Computed values

With HSE06 hybrid DFT, we obtain for Mg2SiO4 (magnesium orthosilicate) (R-3) a cell volume per atom of 12 Å^3/atom. In the lab, Mg2SiO4 (Pnma) shows a volume of 10.37 Å³/atom (diffraction).
With PBE0, we obtain for SrTeO4 (Pbcn) a computed minimum direct energy gap of 5.21 eV, a mass per unit volume of 5.02 g/cm^3 and a decomposition energy (negative if stable) of -128 meV/atom.